Simulation summary

Task: estimate the GGA-PBEsol result for hexagonal Ge₂Bi₂Te₅ (under biaxial strain of -2.4% in the (0001) plane, other dimensions fixed).
Answer: electron effective mass 0.14 m_0

Q: What does r²SCAN give for CaIrO3-type MgGeO₃ (biaxially strained by -0.5% in the (001) plane)?
A: The calculated energy gap is 3.70 eV.
Measurements on unstrained MgGeO3 (Pbca) find an optical gap of 5.68 eV (polycrystal, 295 K, diffuse reflectance).

Task: estimate the GGA-PBEsol result for tetragonal La₂CoPt₃Ge₄ [P-4m2, #115] (ferromagnetic order).
Answer: average volume per atom 18.6 Å3/atom

Task: estimate the rev-vdW-DF2 result for tetragonal AuH₄WNTe₄ [I-4, #82].
Answer: hole effective mass (harmonic mean over directions) 0.817 m_0

Q: What does HSEsol give for orthorhombic TaFeN₄ [P2₁2₁2, #18]?
A: The calculated energy gap is 0.00 eV.

Task: estimate the MACE-MPA-0 (machine-learned potential) result for Ba2GaO3Br [P4/nmm] (remark: without LO-TO splitting).
Answer: maximum zone-center phonon frequency (no LO-TO splitting) 560 cm⁻¹

Q: What does SCAN0 give for tetragonal Ba₂SH₂ [I4/mmm, #139]?
A: The calculated lowest direct band-gap energy E_dir is 4.368 eV and the median energy of optical excitations is 8.155 eV.

Q: What does GGA-PBEsol give for MgCr5Te8 [F-43m]?
A: The formation energy is -0.20 eV atom⁻¹.

Q: What does PET-OMat-S (machine-learned potential) give for Hf5Mo4 [P-3m1]?
A: The B_0 is 137 GPa.

Task: estimate the rVV10 result for C5H5ClIAs [P21/m] (at 2 GPa).
Answer: average volume per atom 14.0 Å3/atom

Task: estimate the GGA-PBEsol result for rhombohedral Zn₂Cd₃Se₃Te₂ [R3m, #160].
Answer: formation energy -0.48 eV atom⁻¹

Q: What does rVV10 give for C10H5ClF2P2OS [P-1] (remark: without LO-TO splitting)?
A: The maximum zone-center phonon frequency (no LO-TO splitting) is 3129 cm⁻¹.

Q: What does GGA-PBEsol give for cubic TiAl₃ (-3% uniaxial deformation along [110], cell otherwise fixed)?
A: The lowest optical-branch frequency at the BZ center (negative for an imaginary mode) is 269.4 cm⁻¹.

Task: estimate the r2SCAN+D3(BJ) result for 1T-NbS2 [P-3m1].
Answer: average volume per atom 19.3 Å3/atom

Q: What does MGGAC give for Cs4Ca2Cl4IBr3 [Amm2] (-1% uniaxial strain along [010])?
A: The calculated lowest direct band-gap energy E_dir is 5.932 eV.

Task: estimate the GGA-PBEsol result for orthorhombic V₂NiAl₂B₂ [Cmmm, #65] (biaxially strained by -1% in the (001) plane).
Answer: density of electronic states g(E) within roughly 0.2 eV on either side of the Fermi level 0.602 states/eV per atom, E_strained − E_unstrained 2.541 meV/atom and ⟨σ_∥⟩ (tension positive) -3.884 GPa

Q: What does vdW-DF-C09 give for HP1-SiS₂ [P2₁/c, #14] (-2.4% axial strain in the [001] direction)?
A: The average volume per atom is 21.9 Å3/atom.
As measured, unstrained SiS2 (I-42d) has a volume of 21.34 Å³/atom (diffraction).

Q: What does AM05 give for trigonal UCu₂P₂ [P-3m1, #164] (biaxially strained by +2.25% in the (10-10) plane)?
A: The density of electronic states g(E) within roughly 0.2 eV on either side of the Fermi level is 0.989 states/eV per atom, the spin polarization near the Fermi level is 98.61 % and the largest single-site spin moment (m_max) is 1.912 Bohr magnetons.
Measurements on unstrained UCu2P2 (P-3m1) find an ordered moment of 2 μB (for U).

Task: estimate the GGA-PBEsol result for tetragonal Mg₃LaSc₂ [P4/mmm, #123].
Answer: stiffness matrix element C33 54.20 GPa, stiffness matrix element C44 43.38 GPa, Voigt-Reuss-Hill Poisson ratio ν_VRH 0.280, longitudinal wave velocity of the polycrystalline aggregate 4.730 km s⁻¹, S-wave velocity of the polycrystalline material 2.614 km s⁻¹ and Debye temperature Θ_D from the average sound velocity 297.1 K

Task: estimate the HSE result for Cu3CS4 [I-42m].
Answer: formation energy 0.00 eV atom⁻¹

Q: What does r²SCAN give for rhombohedral Ag₆AsPS₆ [R3, #146] (under 1.5 GPa pressure)?
A: The relative volume change is -4.194 %.

Task: estimate the GGA-PBEsol result for orthorhombic Y₄IrTe₃ [Cmmm, #65] (Imma-type ordering).
Answer: formation energy -1.22 eV atom⁻¹

Q: What does HSE give for URhSn5 [P4/mmm]?
A: The average volume per atom is 23.5 Å3/atom.

Q: What does rev-vdW-DF2 give for HCl [I4mm] (at 1.5 GPa)?
A: The average volume per atom is 16.6 Å3/atom.
When HCl (Cmc21) at ambient pressure is measured, the volume is 19.77 Å³/atom (diffraction).